cubic CaSiO3 perovskite by revPBE → G_H 143.2 GPa, Young's modulus E in the Hill approximation 343.9 GPa, second-order elastic constant C11 310.3 GPa, second-order elastic constant C12 132.1 GPa, second-order elastic constant C44 196.9 GPa
Cd3Hg2Te5 (space group R3m) by Stillinger-Weber (force field) → G_H 17.61 GPa, Young's modulus E in the Hill approximation 46.43 GPa, second-order elastic constant C11 68.18 GPa, second-order elastic constant C12 30.88 GPa, second-order elastic constant C13 28.48 GPa, second-order elastic constant C33 70.44 GPa
Na4PtPd (space group R-3m, No. 166) by GGA-PBEsol (remark: doubtful) → G_H 9.10 GPa, Young's modulus E in the Hill approximation 24.04 GPa, second-order elastic constant C11 34.09 GPa, second-order elastic constant C12 15.56 GPa, second-order elastic constant C13 17.48 GPa, second-order elastic constant C33 32.63 GPa
AuPd (space group P4/mmm, No. 123), constrained to the AuCu lattice by MACE-MPA-0 (machine-learned potential) → G_H 52.05 GPa, Young's modulus E in the Hill approximation 146.1 GPa, second-order elastic constant C11 285.8 GPa, second-order elastic constant C12 218.9 GPa, second-order elastic constant C13 271.9 GPa, second-order elastic constant C33 313.9 GPa
YSb (space group F-43m) by GGA-PBEsol → G_H 2.22 GPa, Young's modulus E in the Hill approximation 6.54 GPa, ΔE relative to the B1 phase 646.0 meV per atom, ν (Hill average) 0.473, v_L (polycrystal) 3.152 km/s
YInN2 (space group P3m1, No. 156) by PET-OMAD-S (machine-learned potential) → G_H 34.51 GPa, Young's modulus E in the Hill approximation 94.31 GPa, second-order elastic constant C11 189.7 GPa, second-order elastic constant C12 116.0 GPa, second-order elastic constant C13 99.16 GPa, second-order elastic constant C33 113.7 GPa
ScBiAl2O6 (space group P-3m1, No. 164) by PET-OMat-S (machine-learned potential) → G_H 75.16 GPa, Young's modulus E in the Hill approximation 196.9 GPa, second-order elastic constant C11 237.1 GPa, second-order elastic constant C12 122.7 GPa, second-order elastic constant C13 143.4 GPa, second-order elastic constant C33 273.4 GPa
SiSn (space group C2/m) by GGA-PBEsol → G_H 37.93 GPa, Young's modulus E in the Hill approximation 94.49 GPa, ν (Hill average) 0.245, Vickers hardness H_V from an empirical formula 5.728 GPa, v_L (polycrystal) 4.961 km/s
Zr4ZnGeC2 (space group P-6m2, No. 187) by SevenNet-0 (machine-learned potential) → G_H 42.84 GPa, Young's modulus E in the Hill approximation 114.5 GPa, second-order elastic constant C11 179.2 GPa, second-order elastic constant C12 86.07 GPa, second-order elastic constant C13 93.96 GPa, second-order elastic constant C33 148.7 GPa
LaRe2SiC (space group Cmcm, No. 63) by SevenNet-l3i5 (machine-learned potential) → G_H 48.89 GPa, Young's modulus E in the Hill approximation 135.7 GPa, ν (Hill average) 0.387, v_L (polycrystal) 4.908 km/s, v_t (polycrystal) 2.104 km/s, θ_D^el 277.6 K
Nb6WC2N5 (space group P3m1, No. 156) by MACE-MPA-0 (machine-learned potential) → G_H 118.7 GPa, Young's modulus E in the Hill approximation 317.6 GPa, second-order elastic constant C11 507.4 GPa, second-order elastic constant C12 242.9 GPa, second-order elastic constant C13 207.7 GPa, second-order elastic constant C33 609.6 GPa
Co2Ag3Cu (space group P2/m, No. 10) by PET-OMat-S (machine-learned potential) → G_H 28.56 GPa, Young's modulus E in the Hill approximation 78.93 GPa, ν (Hill average) 0.382, v_L (polycrystal) 3.963 km/s, v_t (polycrystal) 1.734 km/s, θ_D^el 237.9 K
ordered Ge2.5Si0.5N4 (space group F-43m, No. 216) by PET-MAD-S 1.6 (machine-learned potential) → G_H 185.6 GPa, Young's modulus E in the Hill approximation 448.4 GPa, second-order elastic constant C11 419.1 GPa, second-order elastic constant C12 174.4 GPa, second-order elastic constant C44 245.4 GPa
Sn3C2Ge (space group P3m1) by PET-OMat-S (machine-learned potential) → G_H 34.19 GPa, Young's modulus E in the Hill approximation 88.89 GPa, second-order elastic constant C11 113.8 GPa, second-order elastic constant C12 37.13 GPa, second-order elastic constant C13 60.36 GPa, second-order elastic constant C33 133.5 GPa
La2ZnSiO6 (space group P4/mmm, No. 123) by MACE-MPA-0+D3(BJ) (machine-learned potential) → G_H 93.35 GPa, Young's modulus E in the Hill approximation 239.7 GPa, second-order elastic constant C11 308.9 GPa, second-order elastic constant C12 127.3 GPa, second-order elastic constant C13 118.0 GPa, second-order elastic constant C33 318.4 GPa
Ba2SrTi3O9 (space group P-3m1) by SevenNet-l3i5 (machine-learned potential) → G_H 98.47 GPa, Young's modulus E in the Hill approximation 246.0 GPa, second-order elastic constant C11 300.4 GPa, second-order elastic constant C12 98.61 GPa, second-order elastic constant C13 91.85 GPa, second-order elastic constant C33 304.5 GPa
HfZrAlN3 (space group P3m1, No. 156) by MACE-MPA-0 (machine-learned potential) → G_H 106.4 GPa, Young's modulus E in the Hill approximation 275.6 GPa, second-order elastic constant C11 378.5 GPa, second-order elastic constant C12 164.2 GPa, second-order elastic constant C13 128.4 GPa, second-order elastic constant C33 412.6 GPa
zinc-blende InSb (space group F-43m) by DFT-LDA → G_H 22.75 GPa, Young's modulus E in the Hill approximation 58.67 GPa, second-order elastic constant C11 66.81 GPa, second-order elastic constant C12 36.28 GPa, second-order elastic constant C44 29.72 GPa, ν (Hill average) 0.289; vs lab value: shear modulus 24.2 GPa (zincblende, isotropic polycrystal average), Young's modulus 61.9 GPa (zincblende, isotropic polycrystal average), C11 66.7 GPa (cubic, single crystal), C12 37.88 GPa (single crystal, 0 K, ultrasonic pulses), C44 30.2 GPa (single crystal, 300 K), Poisson's ratio 0.298 (isotropic average of measured elastic constants)
Cu2GaScO4 (space group P-3m1, No. 164) by GGA-PBEsol → G_H 50.21 GPa, Young's modulus E in the Hill approximation 135.8 GPa, second-order elastic constant C11 215.6 GPa, second-order elastic constant C12 80.57 GPa, second-order elastic constant C13 109.0 GPa
InP (space group P63mc, No. 186), constrained to the InAs lattice by DFT-LDA (remark: doubtful) → G_H 30.13 GPa, Young's modulus E in the Hill approximation 71.92 GPa, second-order elastic constant C11 83.96 GPa, second-order elastic constant C12 23.14 GPa, second-order elastic constant C13 11.03 GPa, second-order elastic constant C33 93.49 GPa; vs lab value: unstrained InP (F-43m): shear modulus 34.3 GPa (isotropic average of measured elastic constants), Young's modulus 86 GPa
full-Heusler TaFe2Al by r2SCAN meta-GGA → G_H 161.1 GPa, Young's modulus E in the Hill approximation 394.9 GPa, second-order elastic constant C11 454.9 GPa, second-order elastic constant C12 130.7 GPa, second-order elastic constant C13 133.8 GPa, second-order elastic constant C33 453.3 GPa
MnFeNi (space group Imm2) by MACE-MPA-0 (machine-learned potential) → G_H 82.75 GPa, Young's modulus E in the Hill approximation 203.5 GPa, ν (Hill average) 0.230, v_L (polycrystal) 5.324 km/s, v_t (polycrystal) 3.154 km/s, θ_D^el 463.8 K; vs lab value: MnFeNi (alloy, Fm-3m): shear modulus 76.1 GPa (293 K)
Al2NbC3 (space group Immm, No. 71) by PET-OMAD-S (machine-learned potential) → G_H 115.9 GPa, Young's modulus E in the Hill approximation 295.5 GPa, ν (Hill average) 0.275, v_L (polycrystal) 8.648 km/s, v_t (polycrystal) 4.817 km/s, θ_D^el 737.9 K
Ti2Nb2MoN5 (space group Cm, No. 8) by PET-OMAD-S (machine-learned potential) → G_H 105.9 GPa, Young's modulus E in the Hill approximation 282.4 GPa